When corundum-type V₂O₃ is calculated with DFT-r2SCAN, the formation energy from the elements is -2.68 eV atom⁻¹. Experiment gives it a formation enthalpy of -1228 kJ/mol (298 K).
We ran DFT-PBEsol on Al3 Cu2 [P-3m1, no. 164] (-1.6% biaxial strain in the (10-10) plane) and found that its average volume per atom is 14.3 A^3/atom.
When Zr5Al2Ge3 [R-3m] is calculated with DFT (LDA), the formation energy from the elements is -0.50 eV atom⁻¹.
We ran MACE-MPA-0 (machine-learned potential) on Co1 Ir1 La1 [Imma, no. 74] (at 20 GPa) and found that its lowest zone-centre optic mode frequency (negative when imaginary) is 87.57 cm-1.
We ran DFT-r2SCAN on CuGePS [R3m] (+1.5% shear strain between [0001] and [1-100]) (remark: doubtful: the gap is so narrow that the bands may be crossed or inverted) and found that its calculated smallest direct gap is 0.080 eV.
We ran r2SCAN+SOC on TiTaFeCo [F-43m] and found that its mean density of states in a window of roughly ±0.2 eV centred on EF is 0.607 states/eV per atom, its highest spin moment of any atom is 1.449 Bohr magnetons and its magnitude of the largest atomic orbital magnetic moment is 0.059 Bohr magnetons.
When BaCu2S2 [I4/mmm] (+0.75% uniaxial strain along [110]) is calculated with PET-MAD-S 1.6 (machine-learned potential), the average volume per atom is 19.1 A^3/atom. As measured, unstrained BaCu2S2 (Pnma) has a volume of 19.51 Å³/atom (diffraction).
We ran DFT-PBEsol on RuCo4NiGa2 [R-3m] and found that its average volume per atom is 11.6 A^3/atom.
When F6 K2 Ru1 [P-3m1, no. 164] is calculated with DFT-r2SCAN, the a is 5.731 Å, the cell length c is 4.584 Å, the density ρ is 3.736 g/cm3 and the mean nearest-neighbour (NN) spacing is 2.119 Å.
We ran DFT-r2SCAN on Ba1 Ni1 O5 Yb2 [Immm, no. 71] (+1.5% uniaxial strain along [001], other dimensions held) (remark: 4f moments left out) and found that its highest spin moment of any atom is 1.643 Bohr magnetons, its E_strained − E_unstrained is 2.129 meV per atom and its stress along the uniaxial loading direction (positive for tension) is 3.828 GPa.
When Cu3 Na2 O4 [Immm, no. 71] is calculated with DFT-r2SCAN, the average volume per atom is 11.0 A^3/atom.
We ran PET-OMat-S (machine-learned potential) on Hf1 Si3 Ti2 [C2/c, no. 15] and found that its bulk modulus B0 is 148 GPa.
When Fe4 Nb1 Rh1 [F-43m, no. 216] (spins up-up-down-down) is calculated with DFT-PBEsol, the mean density of states in a window of roughly ±0.2 eV centred on EF is 1.838 states/eV per atom, the highest spin moment of any atom is 1.284 Bohr magnetons and the total energy with respect to the ferromagnetically initialised state is 134.5 meV per Fe atom.
When As1 Bi1 Se1 [Pnma, no. 62] is calculated with DFT-PBEsol, the mean density of states in a window of roughly ±0.4 eV centred on EF is 0.135 states/eV per atom.
We ran DFT-r2SCAN on Ba2 Cu3 Ni1 Si2 [P3m1, no. 156] and found that its mean density of states in a window of roughly ±0.2 eV centred on EF is 0.395 states/eV per atom, its shear modulus (VRH average) is 27.75 GPa, its modulus of elasticity (Hill average) is 73.30 GPa, its c11 is 152.1 GPa, its c12 is 58.22 GPa and its c13 is 25.14 GPa.
We ran DFT-PBEsol on FeNiF6 [R-3] and found that its formation energy from the elements is -1.81 eV atom⁻¹.
When NbPt3 [Pm-3m] (+1.5% uniaxial strain along [001], other dimensions held) is calculated with r2SCAN+SOC, the mean density of states in a window of roughly ±0.2 eV centred on EF is 1.324 states/eV per atom, the ⟨vF⟩ is 2.303 10⁵ m/s, the E_strained − E_unstrained is 3.863 meV per atom and the stress along the uniaxial loading direction (positive for tension) is 5.140 GPa.
We ran PBEsol+D3(BJ) on Ca2 N1 P1 Pb1 [P4/mmm, no. 123] and found that its mean density of states in a window of roughly ±0.2 eV centred on EF is 0.224 states/eV per atom.
When Bi1 P1 Zn1 [P3m1, no. 156] is calculated with TM, the formation energy from the elements is 0.10 eV atom⁻¹.
When Hf8CoPd3 [P4/mmm] is calculated with DFT-r2SCAN, the mean density of states in a window of roughly ±0.4 eV centred on EF is 0.721 states/eV per atom and the highest spin moment of any atom is 0.000 Bohr magnetons.
When ordered GeS₁.₅Se₀.₅ [Pm, no. 6] is calculated with revTPSS (remark: doubtful: the gap is so narrow that the bands may be inverted), the reciprocal of the direction-averaged inverse hole effective mass is 0.485 m_e.
When HfRu4Zn2Ge [P4/mmm] is calculated with DFT-r2SCAN, the mean density of states in a window of roughly ±0.2 eV centred on EF is 0.920 states/eV per atom, the shear modulus (VRH average) is 97.28 GPa, the modulus of elasticity (Hill average) is 253.5 GPa, the c11 is 351.4 GPa, the c12 is 120.3 GPa and the c13 is 167.6 GPa.
We ran DFT-HSE06 on HfZr2Ni4As4 [Pm] and found that its calculated bandgap energy is 0.00 eV.
When Cl4 Mn1 Sr1 [P2/m, no. 10] (spins up-up-down) is calculated with DFT (LDA), the calculated bandgap energy is 1.66 eV.
We ran MACE-MPA-0 (machine-learned potential) on Cu2ZnSiS4 [Pmn21] (+4.5% uniaxial strain along [010]) and found that its average volume per atom is 18.8 A^3/atom. Experimentally, unstrained Cu2ZnSiS4 (Pmn21) has a volume of 18.26 Å³/atom (296 K, diffraction).
We ran DFT-r2SCAN on B1 Li1 N2 Zn1 [I-4m2, no. 119] and found that its average volume per atom is 12.0 A^3/atom.
When As4 S1 Sc4 Zn1 [R3m, no. 160] (-0.5% uniaxial strain along [11-20]) is calculated with DFT-PBEsol, the E_strained − E_unstrained is 0.069 meV per atom and the stress along the uniaxial loading direction (positive for tension) is -0.144 GPa.
When Bi1 Nb1 O6 Sr2 [C2/m, no. 12] is calculated with MACE-MPA-0 (machine-learned potential) (remark: without LO-TO splitting), the highest phonon wavenumber at q = 0 (without LO–TO splitting) is 687 cm-1.
When CsHgGaF6 [P312] (+3% shear strain between [11-20] and [1-100]) is calculated with DFT-r2SCAN, the E_strained − E_unstrained is 0.358 meV per atom and the shear stress is 0.189 GPa.
When Mn1 N1 [I4/mmm, no. 139] is calculated with DFT-r2SCAN, the magnetic moment per atom is 0.00 μB per atom.
When Al1 Cu1 Se4 Sn1 [I-4, no. 82] is calculated with r2SCAN0, the absorption edge at α = 10 μm⁻¹ is 3.121 eV, the R(589 nm) is 21.29 %, the 589 nm refractive index is 2.713, the k at 589 nm is 0.000, the 193 nm refractive index is 2.634 and the k at 193 nm is 1.438.
We ran mBEEF on Hf3 Rh2 Ru1 [P4/mmm, no. 123] (at 12 GPa) and found that its calculated bandgap energy is 0.00 eV.